DFT-HSE06 predicts that trigonal CaBe$_2$P$_2$ (#164) has a cell parameter a of 3.732 Å, a lattice parameter c of 6.607 Å, a mass per unit volume of 2.502 g/cm³, an average nearest-neighbour interatomic distance of 2.357 Å and a minimum interatomic distance of 2.230 Å. When it is measured, a = 3.76, c = 6.641 Å (Guinier X-ray powder diffraction).
DFT-HSE06 predicts that cubic barium silicide has a cell parameter a of 6.711 Å, a mass per unit volume of 4.252 g/cm³, an average nearest-neighbour interatomic distance of 2.754 Å and an average bond length from Si to its 3 closest atoms of 2.442 Å. In experiments on BaSi2 (P4332), a = 6.715 Å (SrSi2 type). In experiments on BaSi2 (orthorhombic BaSi2 type, Pnma), the density is 3.54 g/cm³.
DFT-PBEsol predicts that rhombohedral divanadium trisulfide (#167) has a cell parameter a of 5.575 Å, a lattice parameter c of 16.66 Å, a mass per unit volume of 4.399 g/cm³, an average nearest-neighbour interatomic distance of 2.303 Å and a minimum interatomic distance of 2.303 Å. When V2S3 (monoclinic) is measured, the density is 4.7 g/cm³.
DFT-HSE06 predicts that NaNiAsO4 (P-1) has a cell parameter a of 4.966 Å and a lattice parameter c of 26.44 Å.
r2SCAN+rVV10 predicts that monoclinic CoTa$_2$Se$_6$ (#12) has a cell parameter a of 12.72 Å, a cell parameter along the b axis of 3.356 Å, a lattice parameter c of 10.43 Å, a mass per unit volume of 7.594 g/cm³, an average nearest-neighbour interatomic distance of 2.449 Å and a lattice parameter β (conventional cell) of 118.5 °.
DFT-PBEsol gives the point defect $\mathrm{As_{V}}$ in tetragonal scheelite bismuth vanadium tetraoxide (1 in 4) a cell parameter a of 5.104 Å, a lattice parameter c of 11.59 Å, an average distance from the impurity site to the 4 nearest atoms of 1.711 Å and a change in average atomic volume of 0.024 %.
DFT-r2SCAN predicts that Ag substituting for Sn in SrSnO3 (Imma) (12.5% Ag) has a cell parameter a of 5.692 Å, a cell parameter along the b axis of 8.112 Å, a lattice parameter c of 5.755 Å, an average distance from the impurity site to the 6 nearest atoms of 2.092 Å and a change in average atomic volume of 0.186 %.
DFT-r2SCAN predicts that S substituting for N (site 1 of 4) in TiNbW4N6 (Pmm2) (1 in 12) has a cell parameter a of 2.910 Å, a cell parameter along the b axis of 8.654 Å, a lattice parameter c of 5.034 Å, an average distance from the impurity site to the 6 nearest atoms of 2.318 Å and a change in average atomic volume of 3.574 %.
r2SCAN+D3(BJ) gives the point defect $\mathrm{I_{Te}}$ (next to 1 Sn, 1 Ti and 1 Zr) in monoclinic Zr$_2$TiSnTe$_8$ (#10) (1 in 16) a cell parameter a of 6.620 Å, a cell parameter along the b axis of 8.102 Å, a lattice parameter c of 6.960 Å, an average distance from the impurity site to the 3 nearest atoms of 3.034 Å and a change in average atomic volume of 1.662 %.
DFT-r2SCAN predicts that hexagonal TiMoAlC (#186) has a cell parameter a of 3.016 Å, a lattice parameter c of 13.58 Å, a mass per unit volume of 5.675 g/cm³, an average nearest-neighbour interatomic distance of 2.270 Å and a minimum interatomic distance of 2.088 Å.
DFT-r2SCAN predicts that rhombohedral CdHgZn$_5$Te$_7$ (#160) has a cell parameter a of 4.406 Å and a lattice parameter c of 76.02 Å.
DFT-r2SCAN predicts that tetragonal La$_2$Ir$_4$ZnGe$_3$ (#115) has a cell parameter a of 4.243 Å and a lattice parameter c of 10.34 Å.